Simulation summary

Calculations on lead at the aluminum position (next to 4 Cu) in CoCu3Al5 (C2, No. 5) (1 out of 20) with HSE (remark: doubtful: the cells may be in different spin or electronic states, so their differences needn't come from the stated change) yield a density of states N(E) averaged over approximately E_F ± 0.4 eV of 0.265 states/eV per atom, a DOS spin polarization near E_F of -2.46 %, a cell spin magnetic moment of 8.017 μ_B and a highest spin magnetic moment among all atomic sites of 2.045 μ_B. With r²SCAN+D3(BJ), we obtain for the (100) face of Mg3ZnO4 (Imm2, No. 44) (3.5 Å thick layer) an ionization potential of 5.33 eV. With vdW-DF-cx, we obtain for the (100) face of Zr2PtGe2 (C2/m, No. 12) (8.9 Å thick layer) (remark: doubtful: it includes the strain energy of another functional's geometry) a γ_surf of 2.10 J/m². With HSE, we obtain for palladium at the rhodium position in Mg5RhAg (P4/mmm, No. 123) (1 out of 4) a substitution energy of -0.22 eV. Calculations on cobalt at the copper position in WPt9Cu2 (P4/mmm, No. 123) (1 out of 8) with r²SCAN yield an a of 3.899 angstrom, a cell length c of 11.62 angstrom, an average distance from the impurity site to the 12 nearest atoms of 2.751 angstrom and a lattice volume change on a per-atom basis of 0.073 %. With r²SCAN+SOC, we obtain for La3Rh2Ag2Ge4 (Immm, No. 71) a density of states N(E) averaged over approximately E_F ± 0.4 eV of 0.591 states/eV per atom. With GGA-PBEsol, we obtain for a thin film exposing the (100) face of WRh2Cu (~8 Å thick ({110} of the parent tetragonal lattice), outermost Cu replaced by Ag) a nearest-neighbor distance averaged over all atoms of 2.576 angstrom, a z_max − z_min of the atomic positions of 6.375 angstrom and a minimum distance d_min from a substitution site to any atom in the rest of the slab of 2.812 angstrom. With HSE06+BSE, we obtain for MgMoO4 (P4/nbm) a binding energy of the lowest Q = 0 exciton of 0.977 eV and an index of refraction n at a wavelength of 589 nm accounting for electron-hole attraction of 2.238. Measurements on MgMoO4 (C2/m) find a refractive index of 1.82 (powder, at 589 nm, least principal value, grain immersion in white light). Calculations on a thin film exposing the (100) face of Au2Cu8Si (ca. 13 Å thick, in the ordered crystal's own setting, outermost Au sites occupied by Ag) with HSE (remark: doubtful) yield a density of states N(E) averaged over approximately E_F ± 0.2 eV of 0.236 states/eV per atom. With r²SCAN, we obtain for the (110) face of Ti5Ru4Pd (P4/mmm, No. 123) (8.7 Å thick layer) a calculated E_g of 0.00 eV. With r²SCAN+D3(BJ)-ATM, we obtain for Lu2Zr2O7 (C2/m, No. 12) a volume per atom of 15.6 Å³ per atom. With r²SCAN, we obtain for neutral zirconium on the gold site in ZrAuIn (P63/mmc, No. 194) (calculated in a cell of 36 atoms) a density of states N(E) averaged over approximately E_F ± 0.4 eV of 0.506 states/eV per atom. With rev-vdW-DF2, we obtain for PdBiSe (P3m1, No. 156) a density of states N(E) averaged over approximately E_F ± 0.4 eV of 0.458 states/eV per atom. Calculations on bismuth at the zirconium position in Zr3O (P6322, No. 182) (1 out of 18) with HSE yield a substitution energy of 1.00 eV. With HSE, we obtain for the (110) face of ZrIrPdAl (F-43m, No. 216) (6.7 Å thick layer) a density of states N(E) averaged over approximately E_F ± 0.2 eV of 0.370 states/eV per atom. With M06, we obtain for zirconium at the copper position in delafossite copper(I) gallium oxide (R-3m, No. 166) (with 14.3% zirconium) a cell spin magnetic moment of 1 μ_B. With PBEsol+D3(BJ), we obtain for a sheet of BaBi2F12 (P-1) (1 layer) an electron affinity (EA) of 7.40 eV. Calculations on Sr2AuZn4Sn3 (C222) with GGA-PBEsol yield a density of states N(E) averaged over approximately E_F ± 0.4 eV of 0.316 states/eV per atom. Calculations on CoNi2Cu (I4/mmm, No. 139) with EAM (force field) (remark: without LO-TO splitting) yield a top zone-centre optical mode of 311 cm^-1. With r²SCAN, we obtain for the (010) surface of CaRuGa2 (Pnma) (10.2 Å film) a density of states N(E) averaged over approximately E_F ± 0.2 eV of 0.487 states/eV per atom. With r²SCAN, we obtain for the (100) face of K2SnBr4 (C2/m, No. 12) (6.2 Å thick layer) an ionization potential of 5.18 eV. Calculations on the (100) face of Sr2MgSb2 (Cmc21, No. 36) (7.1 Å thick layer) with SCAN+rVV10 (remark: doubtful: it includes the strain energy of another functional's geometry) yield a γ_surf of 0.90 J/m². With r²SCAN, we obtain for a neutral boron interstitial defect in WPt6Ni (P4/mmm, No. 123) (32-site supercell, all Δμ = 0 relative to the elemental phases) a formation energy E_f of 0.10 eV. With r²SCAN+rVV10, we obtain for the (001) face of MgNb2S4 (Pnnm, No. 58) (5.0 Å thick layer) an electron affinity (EA) of 4.59 eV. With r²SCAN, we obtain for K substituting for Sr (next to 12 Al, 3 Ca and 1 Sr) in Sr3CaAl8 (R3m) (1 in 12) (remark: doubtful) a substitution energy of 1.37 eV. With GGA-PBEsol, we obtain for the (110) surface of Ir4CuAl5 (P4/mmm) (4.2 Å film) a γ_surf of 2.16 J/m². Calculations on Ba2SrIn2As2P2 (Cm) with MACE-MPA-0+D3(BJ) (machine-learned potential) yield a bulk modulus of 44 GPa. Calculations on the (001) face of CrB-type strontium monogermanide (Cmcm, No. 63) (18.6 Å thick layer) with vdW-DF3-opt2 yield a density of states N(E) averaged over approximately E_F ± 0.2 eV of 0.257 states/eV per atom. Calculations on YCu4As2 (P42/mnm, No. 136) with r²SCAN yield a density of states N(E) averaged over approximately E_F ± 0.4 eV of 0.246 states/eV per atom. With PBE0, we obtain for tin at the gallium position (site 2 of 2) in MnGa2S2Se2 (P1, No. 1) (1 out of 10) a calculated gap between the highest occupied and lowest unoccupied levels of 1.436 eV, a cell spin magnetic moment of 24 μ_B and a highest spin magnetic moment among all atomic sites of 4.503 μ_B. With GGA-PBEsol, we obtain for Cu3GaAl2Se6 (C2, No. 5) a heat of formation of -0.55 eV/atom. Calculations on antimony at the tellurium position (4-fold site) in dithallium tritelluride (C2/m, No. 12) (1 out of 18) with HSE yield a calculated gap between the highest occupied and lowest unoccupied levels of 0.000 eV.